First-principles data

## La2O3 (P-3m1)
r2SCAN+D4 results
remark: without LO-TO splitting
highest zone-center phonon: 445 cm-1
experiment: highest zone-centre phonon = 408 cm⁻¹ (single crystal, Raman spectroscopy)

## GeI2, sheet
LDA results
remark: without LO-TO splitting
highest zone-center phonon: 198 cm-1